Simulation summary

We ran PET-MAD-S 1.6 (machine-learned potential) on zinc germanium dinitride (R3m, rhombohedral) and found that its cell volume per atom is 11.5 Å³ per atom. As measured, ZnGeN2 (Pna21) has a volume of 11.40 Å³/atom (diffraction).
We ran PBEsol on nickel monoarsenide (Cmc2$_1$, orthorhombic) and found that its cell volume per atom is 13.9 Å³ per atom. Measurements on it find a volume of 14.27 Å³/atom (diffraction).
We ran r2SCAN on ordered Cd$_{0.75}$Zn$_{0.25}$S (P$\bar{4}$3m, cubic) (at 1.5 GPa) and found that its cell volume per atom is 23.2 Å³ per atom.
We ran PBEsol on rutile germanium oxide (-1% biaxial strain in the (001) plane) and found that its cell volume per atom is 9.4 Å³ per atom. In experiments on unstrained GeO2 (P42/mnm), the volume is 9.23 Å³/atom (diffraction).